{"formula": "hexagonal CaO", "sg": "P6₃/mmc, No. 194", "xc": "hybrid DFT (HSE06)", "calculated band gap Eg [eV]": 4.84, "experiment": "CaO (Fm-3m): band gap = 7.0 eV"}
{"formula": "YGaAl2", "sg": "P4/mmm", "xc": "DFT (LDA)", "density of electronic states g(E) within roughly 0.2 eV on either side of the Fermi level [states/eV per atom]": 0.373}
{"formula": "tetragonal AgPdTi₂", "sg": "P4/mmm, No. 123", "xc": "hybrid DFT (HSE06)", "calculated band gap Eg [eV]": 0.00}
{"formula": "MgLa2SiO6", "sg": "I4/m", "xc": "DFT (PBEsol)", "calculated band gap Eg [eV]": 3.45}
{"formula": "TaNbAu3", "sg": "Cmcm", "xc": "DFT (LDA)", "density of electronic states g(E) within roughly 0.4 eV on either side of the Fermi level [states/eV per atom]": 0.710}
{"formula": "rhombohedral MoMnF₆", "sg": "R3̄, No. 148", "xc": "DFT (r2SCAN)", "mean atomic volume [Å³/atom]": 13.8}
{"formula": "tetragonal SrRbSb", "sg": "P4/nmm, No. 129", "xc": "rSCAN", "mean atomic volume [Å³/atom]": 46.2}
{"formula": "trigonal BaGe₂Te₃", "sg": "P3̄m1, No. 164", "xc": "revTPSS", "remark": "doubtful", "hole conductivity effective mass (directional harmonic mean) [m_0]": 0.288}
{"formula": "tetragonal InNiMg", "sg": "I4mm, No. 107", "xc": "DFT (PBEsol)", "lowest q = 0 optical phonon frequency ν_opt (minus sign if imaginary) [1/cm]": 140.4, "phonon-limited basal-plane resistivity at room temperature [uOhm cm]": 12.71, "phonon-limited electrical resistivity ρc at room temperature [uOhm cm]": 18.98, "total EPC strength λ": 0.323, "electronic mean free path at room temperature [nm]": 8.682}
{"formula": "BeZnSe2", "sg": "Pna21", "case": "at 6 GPa", "xc": "DFT (PBEsol)", "calculated band gap Eg [eV]": 2.75}
{"formula": "rhombohedral Pb₅SSe₂Te₂", "sg": "R3m, No. 160", "xc": "DFT (LDA)", "remark": "without LO-TO splitting", "maximum zone-center phonon frequency (no LO-TO splitting) [1/cm]": 198}
{"formula": "ZrHfN2", "sg": "Pmma", "xc": "r2SCAN+D3(BJ)", "formation energy [eV atom⁻¹]": -1.95}
{"formula": "orthorhombic LiRbBr₂", "sg": "Immm, No. 71", "case": "+1.5% uniaxial strain along [100]", "xc": "r2SCAN+SOC", "mean atomic volume [Å³/atom]": 31.8, "experiment": "unstrained LiRbBr2 (Cmcm): volume = 31.56 Å³/atom (diffraction)"}
{"formula": "monoclinic Sc₆P₃TeSe₂", "sg": "C2/m, No. 12", "case": "on the lattice of Sc6As3TeSe2", "xc": "SevenNet-0 (machine-learned potential)", "lowest q = 0 optical phonon frequency ν_opt (minus sign if imaginary) [1/cm]": 88.78}
{"formula": "orthorhombic TaHfNbC₃", "sg": "Imm2, No. 44", "xc": "DFT (PBEsol)", "density of electronic states g(E) within roughly 0.2 eV on either side of the Fermi level [states/eV per atom]": 0.294, "GH [GPa]": 221.1, "Young's modulus (Voigt–Reuss–Hill average) [GPa]": 534.1, "direction-averaged Drude plasma frequency [eV]": 6.296, "orientationally averaged ρλ figure of merit [10⁻¹⁶ Ω m²]": 9.765, "ν_VRH": 0.208}
{"formula": "cubic SnNiPdTi", "sg": "F4̄3m, No. 216", "xc": "DFT (PBEsol)", "density of electronic states g(E) within roughly 0.2 eV on either side of the Fermi level [states/eV per atom]": 0.649, "average Fermi velocity [10⁵ m/s]": 3.229, "stiffness matrix element C11 [GPa]": 163.6, "stiffness matrix element C12 [GPa]": 171.8, "stiffness matrix element C44 [GPa]": 63.01, "direction-averaged Drude plasma frequency [eV]": 3.555}
{"formula": "cubic Al₄N₃P", "sg": "P4̄3m, No. 215", "xc": "DFT (LDA)", "mean atomic volume [Å³/atom]": 12.4}
{"formula": "Cu2InGaSe4", "sg": "I-42m", "xc": "r2SCANh", "calculated band gap Eg [eV]": 0.71}
{"formula": "monoclinic Al₂ZnSrO₅", "sg": "C2, No. 5", "xc": "r2SCAN+D4", "remark": "without LO-TO splitting", "maximum zone-center phonon frequency (no LO-TO splitting) [1/cm]": 898}
{"formula": "triclinic BiCdInBr₅Cl", "sg": "P1, No. 1", "xc": "hybrid DFT (HSE06)", "average distance from Br to its 2 nearest neighbors [angstrom]": 2.833}
{"formula": "CsCl-type AlNi", "case": "-2% uniaxial strain along [110]", "xc": "DFT (LDA)", "remark": "without LO-TO splitting", "maximum zone-center phonon frequency (no LO-TO splitting) [1/cm]": 326}
{"formula": "orthorhombic Zn₄CdSe₄Te", "sg": "Imm2, No. 44", "case": "at 1.5 GPa", "xc": "DFT (r2SCAN)", "remark": "without LO-TO splitting", "maximum zone-center phonon frequency (no LO-TO splitting) [1/cm]": 234}
{"formula": "rhombohedral Sb₂S₂Te", "sg": "R3̄m, No. 166", "xc": "rev-vdW-DF2", "remark": "without LO-TO splitting", "maximum zone-center phonon frequency (no LO-TO splitting) [1/cm]": 247}
{"formula": "HfS2", "sg": "R-3m", "case": "at 1.5 GPa", "xc": "GW (G₀W₀@r2SCAN)", "calculated Eg (direct) [eV]": 3.186}
{"formula": "cubic InMgSrBa", "sg": "F4̄3m, No. 216", "xc": "hybrid DFT (HSE06)", "calculated band gap Eg [eV]": 0.00}
{"formula": "cubic TaRbF₆", "sg": "Fm3̄m, No. 225", "case": "+1% uniaxial strain along [111]", "xc": "hybrid DFT (HSE06)", "calculated Eg (direct) [eV]": 8.809}
{"formula": "Hf2ZrIn9", "sg": "Fmmm", "xc": "DFT (r2SCAN)", "formation energy [eV atom⁻¹]": -0.23}
{"formula": "tetragonal ZnCuY₂", "sg": "P4/mmm, No. 123", "xc": "rMS-RPBEl", "mean atomic volume [Å³/atom]": 22.1}
{"formula": "Zr2CrN", "sg": "R-3m", "xc": "PET-OMat-S (machine-learned potential)", "remark": "without LO-TO splitting", "maximum zone-center phonon frequency (no LO-TO splitting) [1/cm]": 465}
{"formula": "orthorhombic Mo₃W₂Nb", "sg": "Amm2, No. 38", "xc": "DFT (PBEsol)", "longitudinal acoustic velocity (polycrystalline average) [km/s]": 5.833, "transverse acoustic velocity vT in polycrystalline form [km/s]": 3.110, "elastic-constant Debye temperature TD [K]": 412.6}
{"formula": "ferruccite (NaBF4)", "sg": "Cmcm", "xc": "DFT (r2SCAN)", "remark": "without LO-TO splitting", "maximum zone-center phonon frequency (no LO-TO splitting) [1/cm]": 1106}
{"formula": "Ca2La2Ru", "sg": "P4/mmm", "xc": "mBEEF", "mean atomic volume [Å³/atom]": 35.7}